Computed values

At the PET-MAD-S 1.6+D3(BJ) (machine-learned potential) level, monoclinic InGa₂Al₂P₅ (Cm, #8) shows a θD from elastic constants of 419.3 K. At the PBE level, Ca2RuSnO6 (P4/mmm) (remark: doubtful) shows a spin polarization near the Fermi level of -32.77 % and a maximum spin magnetic moment on a single atom of 1.319 μB. At the PBEsol level, tetragonal CrTi₃MoN₅ (I4mm, #107) (remark: not the ground state) shows an enthalpy of formation of -1.32 eV atom⁻¹. At the PBEsol level, Ge2HfN4 (Cc) shows a computed bandgap of 1.43 eV. At the r2SCAN+rVV10 level, Sn3SiO8 (Pmmm) (+1% biaxial strain in the (010) plane) shows a computed smallest valence-to-conduction band gap at the same k-point of 1.282 eV. According to CHGNet 0.3.0 (machine-learned potential), orthorhombic MgSn₂O₃ (Cmc2₁, #36) has a cell volume per atom of 17.6 A^3/atom. According to PET-OMAD-S (machine-learned potential), NaSn2As2 (R-3m) (-1.2% uniaxial strain along [1-100]) has a cell volume per atom of 25.4 A^3/atom. In experiments on unstrained NaSn2As2 (R-3m), the volume is 25.55 Å³/atom (diffraction). According to r²SCAN, bcc Fe has a θD from elastic constants of 427.9 K. As measured, it has a Debye temperature of 464 K (α). At the HSE06@PBE level, tetragonal HfZrGeSnO₈ (I4̄, #82) shows a computed smallest valence-to-conduction band gap at the same k-point of 5.122 eV. According to r2SCAN+SOC, TaWO4 (P-6m2) has a DOS within ~0.2 eV of EF of 0.474 states/eV per atom. According to PBE0@PBE, tetragonal Li₂PbTa₂O₇ (I4/mmm, #139) has a computed smallest valence-to-conduction band gap at the same k-point of 5.362 eV. At the r²SCAN level, trigonal HgZnS₂ (P3m1, #156) (biaxially strained by +2% in the (112̄0) plane) shows a perpendicular strain ε⊥ along the (112̄0) normal of -2.021 %. At the PBE level, Li2TaAsO6 (P4/m) (remark: doubtful) shows a harmonic average of the effective mass of holes over crystal directions of 1.855 m0. According to WC, MnFeAlAs (P21) (remark: doubtful: it includes the strain energy of another functional's geometry) has an enthalpy of formation of -0.20 eV atom⁻¹. At the PBE level, SrBiO2I (Cmcm) (+0.5% biaxial strain in the (010) plane) shows a strain energy per atom of 0.395 meV per atom and a half-trace of the in-plane stress tensor (compression negative) of 0.523 GPa. At the PBEsol level, Co2GeSi (P21/m) shows a density ρ of 7.517 g/cc, a mean distance to the closest neighbouring atom of 2.286 Å, a lattice parameter a of 5.337 Å, a cell parameter along the b axis of 3.002 Å, a lattice parameter c of 6.027 Å and a conventional unit cell angle β of 90.18 deg. At the PBEsol level, NiAs-type AlP (P6₃/mmc, #194) (biaxially strained by +0.5% in the (0001) plane) shows a cell volume per atom of 16.0 A^3/atom. At the LDA level, tetragonal SnCdSeTe (P4mm, #99) shows a lowest Γ-point phonon frequency excluding acoustic modes (imaginary reported as negative) of 25.43 1/cm. At the PET-MAD-S 1.6 (machine-learned potential) level, CoNi3Si8 (C2/m) (+1% uniaxial strain along [010]) shows a cell volume per atom of 12.8 A^3/atom. According to PBEsol+D3, hexagonal LiBeBi (P6₃/mmc, #194) has a computed smallest valence-to-conduction band gap at the same k-point of 1.439 eV. At the MACE-MPA-0 (machine-learned potential) level, hexagonal NiRu₂Co (P6̄m2, #187) shows a second-order elastic constant C44 of 114.0 GPa, a ν (Hill average) of 0.288, a polycrystalline longitudinal elastic wave velocity vl of 6.265 km s⁻¹, a polycrystalline transverse sound velocity of 3.419 km s⁻¹ and a θD from elastic constants of 489.0 K. According to PBEsol, a sheet of W2MoS5Se has a computed smallest valence-to-conduction band gap at the same k-point of 1.718 eV. According to LDA, tetragonal KNbO₃ (P4mm, #99) (biaxially strained by +1.5% in the (001) plane) has a lattice parameter a of 4.006 Å, a lattice parameter c of 3.951 Å, a density ρ of 4.713 g/cc, a mean distance to the closest neighbouring atom of 2.122 Å, a min. Nb–1NN distance of 1.907 Å and a d_max from Nb to its first coordination shell of 2.043 Å. Measurements on unstrained KNbO3 (orthorhombic, Amm2) find a density of 4.621 g/cm³ (single crystal). Measurements on unstrained KNbO3 (tetragonal perovskite, P4mm) find a = 3.996, c = 4.063 Å (powder neutron diffraction). At the MACE-MPA-0 (machine-learned potential) level, wurtzite AlAs (P6₃mc, #186) shows a cell volume per atom of 23.5 A^3/atom. Experimentally, AlAs (F-43m) has a volume of 22.67 Å³/atom (diffraction).